DFT results

* Y3InC in Pm-3m: r2SCAN meta-GGA D_calc 5.493 g/cm³, average nearest-neighbor distance ⟨d_NN⟩ 2.663 Å, a 4.918 Å, ⟨d_NN⟩ (In site, 12-fold coordination) 3.478 Å [expt.: a = 4.902 Å (single crystal, single-crystal diffraction)]
* Ti2W3 in Fmmm: r2SCAN meta-GGA D_calc 13.45 g/cm³, average nearest-neighbor distance ⟨d_NN⟩ 2.727 Å, a 3.173 Å, length of lattice vector b 4.511 Å, unit-cell edge length c 22.34 Å, ⟨d_NN⟩ (Ti site, 8-fold coordination) 2.753 Å
* titanium dioxide-II: DFT (PBEsol) D_calc 4.360 g/cm³, average nearest-neighbor distance ⟨d_NN⟩ 1.867 Å, a 4.538 Å, length of lattice vector b 5.495 Å, unit-cell edge length c 4.879 Å, ⟨d_NN⟩ (Ti site, 7-fold coordination) 2.129 Å [expt.: density 4350 kg/m³ (α-PbO2 type, theoretical density from unit cell), a = 4.531, b = 5.501, c = 4.906 Å (powder, on the paper's own axes)]
* Mo2NiCo in P3m1: r2SCAN meta-GGA D_calc 9.568 g/cm³, average nearest-neighbor distance ⟨d_NN⟩ 2.541 Å, a 2.685 Å, unit-cell edge length c 8.605 Å, ⟨d_NN⟩ (Ni site, 12-fold coordination) 2.614 Å